DFT results

ZrTa2C3 (P-3m1) by DFT-PBEsol => unit-cell edge length a 3.186 Å, unit-cell parameter c 7.824 Å, mass density 11.81 g/cm3, nearest-neighbor distance averaged over all atoms 2.239 Å
Al2AsP (P-4m2) by DFT-PBEsol => mass density 3.065 g/cm3, nearest-neighbor distance averaged over all atoms 2.400 Å, average distance from P to its 4 nearest neighbors 2.386 Å, average distance from As to its 4 nearest neighbors 2.442 Å
Ti3Al (P63/mmc) by PET-OMAD-S (machine-learned potential) => E_form -0.3 eV atom⁻¹; vs measured: formation enthalpy = -100.4 kJ/mol, or -0.2602 eV/atom (300 K)
TaNbSi4 (P4/mmm) by DFT-PBEsol => elastic stiffness coefficient c33 419.9 GPa, elastic stiffness coefficient c44 191.6 GPa, ħω_p (directional average) 5.418 eV, intraband plasma energy for polarisation parallel to the basal plane 5.735 eV, ρ × λ (directional average) 12.95 10⁻¹⁶ Ω m², basal-plane resistivity scaling figure of merit (ρ0λ) 11.93 10⁻¹⁶ Ω m²
rocksalt TiC (Fm-3m) by DFT-PBEsol => electrical resistivity at 300 K 12 μΩ·cm; vs measured: resistivity = 68.2 μΩ cm (298 K, 100% dense)
L12 ScAl3 (Pm-3m) by PET-OMat-S (machine-learned potential) => Voigt–Reuss–Hill shear modulus 60.44 GPa, isotropic Young's modulus in the Voigt–Reuss–Hill (VRH) scheme 146.0 GPa, elastic stiffness coefficient c11 167.6 GPa, elastic stiffness coefficient c12 41.36 GPa, elastic stiffness coefficient c44 58.72 GPa, Poisson's ratio (Hill) 0.208; vs measured: shear modulus = 68 GPa, Young's modulus = 166 GPa (295 K), Poisson's ratio = 0.22 (L1_2, 298 K)
B3 BeS by DFT (r2SCAN) => calculated Eg 3.6 eV; vs measured: band gap = 5.5 eV
InAl2P2As (P3m1) by PET-MAD-S 1.6 (machine-learned potential) => volume 23 Å^3/atom
CaC2-I (I4/mmm) by HSE06@PBE => calculated Eg 2.6 eV
dolomite CaMgC2O6, at 3 gigapascals by DFT-PBEsol => volume 10 Å^3/atom; vs measured: CaMgC2O6 (R-3) at ambient pressure: volume = 10.67 Å³/atom (297 K, diffraction)
CaLi (Pm-3m) by PET-MAD-S 1.6 (machine-learned potential) => volume 32 Å^3/atom
Hf2VCN2 (P3m1) by r2SCAN+rVV10 => average DOS within approximately ±0.2 eV of the Fermi level 0.363 states/eV per atom
half-Heusler NbFeSb by DFT-PBEsol => K0 184 GPa
Ti4Mo2CN (P-3m1) by SevenNet-0 (machine-learned potential) (remark: doubtful: it relaxed to a cell whose proportions differ from the given one's by over 8%) => elastic stiffness coefficient c44 41.11 GPa, Poisson's ratio (Hill) 0.367, longitudinal sound speed in the polycrystalline material 6.755 km/s, polycrystalline shear wave velocity 3.097 km/s, θD from elastic constants 436.6 K
CdZn2SSe2 (I-4m2) by DFT-PBEsol => volume 23 Å^3/atom
LiAlSi (F-43m), at 5 gigapascals by DFT (r2SCAN) => calculated smallest direct gap 1.956 eV
ScGaAl2N4 (P4mm) by DFT-PBEsol => K0 230 GPa
TiZr2NbN4 (P-6m2) by DFT-PBEsol => average DOS within approximately ±0.2 eV of the Fermi level 0.406 states/eV per atom, Voigt–Reuss–Hill shear modulus 153.3 GPa, isotropic Young's modulus in the Voigt–Reuss–Hill (VRH) scheme 390.0 GPa, elastic stiffness coefficient c11 518.1 GPa, elastic stiffness coefficient c12 168.9 GPa, elastic stiffness coefficient c13 152.8 GPa
ZnIn2 (Fm-3m), with the lattice vectors of AuIn2 by DFT-PBEsol (remark: doubtful) => Fermi-surface average of vF 13.73 10⁵ m/s
rhombohedral LaAlO3 (R-3c), at 3 gigapascals by DFT-PBEsol (remark: doubtful: the differences between the cells may be largely numerical noise or rounding) => elastic stiffness coefficient c11 271.2 GPa, elastic stiffness coefficient c12 241.1 GPa, elastic stiffness coefficient c44 90.75 GPa; vs measured: LaAlO3 (R-3c) at ambient pressure: C11 = 337 GPa (Brillouin scattering and ultrasound), C12 = 151 GPa (Brillouin scattering and ultrasound), C44 = 121 GPa (Brillouin scattering and ultrasound)
MgO, (001) in-plane biaxial strain of -2.4% by HSE06@PBE => calculated smallest direct gap 6.741 eV; vs measured: unstrained MgO (magnesia, Fm-3m): band gap = 7.8 eV
ZnSe (Cmc2_1) by DFT-PBEsol => calculated Eg 1.3 eV; vs measured: ZnSe (phase not stated): band gap = 2.82 eV (6 K, direct, two-photon spectroscopy)
B2NP (I-42d), (110) biaxial strain, ε∥ = +1.5%, ε⊥ = 0 by vdW-DF-C09 => hole effective mass (harmonic mean over directions) 0.629 mₑ
rock-salt BaSe (Fm-3m), -1% uniaxial strain along [111] by DFT-PBEsol => E(ε) − E(0) 0.487 meV atom⁻¹, σ (uniaxial, tension positive) -0.403 GPa
B2 TaW by DFT (LDA) => volume 16 Å^3/atom
YGa2 (P6/mmm), (11-20) biaxial strain, ε∥ = -2.25%, ε⊥ = 0 by optB86b-vdW (remark: doubtful: the average over energy may be far from the value at the Fermi level itself, and can even change the other way) => average DOS within approximately ±0.2 eV of the Fermi level 0.412 states/eV per atom
GaP, (001) in-plane biaxial strain of -2.4% by DFT-PBEsol => calculated Eg 1.2 eV; vs measured: unstrained GaP (zincblende, F-43m): band gap = 2.25 eV (300 K)
BaCa2Sb2 (P-3m1) by DFT-PBEsol => K0 32 GPa
CaMg2As2 (P-3m1), (0001) in-plane biaxial strain of +1.5% by HSE06@PBE => calculated smallest direct gap 2.180 eV
O3-NaScO2 by DFT-PBEsol => volume 12 Å^3/atom; vs measured: volume = 11.77 Å³/atom (diffraction)
AlCu (P4/mmm) by DFT-PBEsol => K0 124 GPa
Ca4TeSe3 (Pm-3m) by DFT-PBEsol => E_form -1.9 eV atom⁻¹